Simulation summary

formula	space group	case	functional	volume [Å³/atom]	expt.
orthorhombic Ge3Si11	Imm2, No. 44	uniaxial [100] strain of -1.5%	GFN1-xTB (tight binding)	22.3	-
tetragonal Au3In3N2Sb2	P4mm, No. 99	under 2 GPa pressure	PBEsol	19.6	-
orthorhombic Al4O5	Cmcm, No. 63	-	r2SCAN	10.2	-
RhPd	R-3m	+1.5% biaxial strain in the (0001) plane	PET-MAD-S 1.6 (machine-learned potential)	14.6	-
Sc3GaN4	P4/mmm	-	PET-OMat-S (machine-learned potential)	11.2	-
trigonal Zn6S5Se	P3m1, No. 156	-	WC	19.7	-
tetragonal Li6O2ClI	P4/mmm, No. 123	-	PBE+D3(BJ)	12.5	-
trigonal TaW2MoN4	P-3m1, No. 164	biaxial ε∥ = -1.6%, (0001) plane	PBEsol	9.9	-
hexagonal-diamond Ge	P63/mmc	+1% uniaxial strain along [11-20]	SCAN	23.1	unstrained Ge (Fd-3m): volume = 22.63 Å³/atom (298 K, diffraction)
monoclinic AlBNP	Cm, No. 8	uniaxial [001] strain of +0.5%	r2SCAN	12.0	-
rhombohedral RuCo2NiSi8	R3m, No. 160	uniaxial [0001] strain of -1%	GFN1-xTB (tight binding)	14.6	-
cadmoindite (cadmium thioindate)	-	-	optB88-vdW	24.1	volume = 22.48 Å³/atom (diffraction)
tetragonal Cd5S2Se2Te	I-4m2, No. 119	-	PET-OMat-S (machine-learned potential)	29.5	-
GeHf3O8	Cmcm	-	PBE	12.0	-
Si2N2O	Cmc21	-	PET-OMat-S+D3(BJ) (machine-learned potential)	11.9	volume = 11.82 Å³/atom (diffraction)
gallium monoarsenide	-	biaxial ε∥ = -3%, (001) plane	GFN1-xTB (tight binding)	23.3	unstrained GaAs (F-43m): volume = 22.59 Å³/atom (diffraction)
AuCu3-type ScIn3	Pm-3m	-	CHGNet 0.3.0 (machine-learned potential)	23.9	volume = 22.18 Å³/atom (diffraction)
hexagonal HfNbN2	P-6m2, No. 187	under 15 GPa pressure	PET-MAD-S 1.6 (machine-learned potential)	10.5	-
hexagonal Ge3C	P6_3mc, No. 186	biaxial ε∥ = +0.75%, (0001) plane	MACE-MPA-0 (machine-learned potential)	17.1	-
Ni4TiSiO8	F-43m	-	rigid-ion Morse (force field)	10.1	-
monoclinic Ni3Sn2Bi2	Cm, No. 8	under 9 GPa pressure	PBEsol	17.6	-
Cu3AsSe4	I-42m	+3% uniaxial strain along [100]	r2SCAN	21.6	-
Y2Mn2O7	Fd-3m	+1.5% biaxial strain in the (001) plane	PBEsol	11.1	unstrained Y2Mn2O7 (Fd-3m): volume = 11.03 Å³/atom (diffraction)
Sc2In3AlN6	Fmmm	Fmmm order with 50% unlike pairs	PET-MAD-S 1.6 (machine-learned potential)	11.5	-